Computed values

* V5Ga [No. 10]: r2SCAN+D3(BJ) electronic density of states near the Fermi level (within about 0.4 eV) 0.965 states/eV per atom
* MgO [Fm-3m], +0.8% uniaxial strain along [110]: DFT (PBEsol) lowest ω_opt(Γ) (< 0 if imaginary) 375.8 cm⁻¹
* ordered ZnS0.5Te0.5 [No. 160]: DD-r2SCANH calculated smallest direct gap 1.567 eV
* HfZr2Au3Ag3Zn3 [No. 44]: r2SCAN meta-GGA average distance from Zr to its 8 nearest neighbors 2.846 Å
* Ir3Pd3Ge2Si [Amm2]: DFT (PBEsol) (remark: without LO-TO splitting) highest Γ-point phonon frequency 399 cm⁻¹
* Na3InCl6 [No. 148]: DFT (PBEsol) mean atomic volume 25.2 A^3/atom
* CaLuLiS3 [No. 12]: DFT (PBEsol) compression modulus 64 GPa
* RbGaCl3 [No. 12]: PET-OMat-S (machine-learned potential) formation energy from the elements -1.66 eV per atom
* Co4Ni [No. 71], (100) in-plane biaxial strain of +2.4%, no out-of-plane cell relaxation: MS0 magnetic moment per atom 1.57 μ_B/atom
* LiPtH [No. 123]: DFT-LDA mean atomic volume 9.8 A^3/atom
* GaN [R3m], +0.8% biaxial strain in the (0001) plane: DFT (PBEsol) (remark: without LO-TO splitting) highest Γ-point phonon frequency 696 cm⁻¹ [experiment: unstrained GaN (F-43m): highest zone-centre phonon = 552 cm⁻¹]
* Na2HgSiSe4 [No. 121]: HISS calculated smallest direct gap 2.942 eV, mh* (harmonic average over directions) 0.859 m_e, Hill-averaged shear modulus GH 12.50 GPa, polycrystalline Young's modulus (Hill) 32.88 GPa, elastic stiffness coefficient c11 38.22 GPa, elastic stiffness coefficient c12 26.79 GPa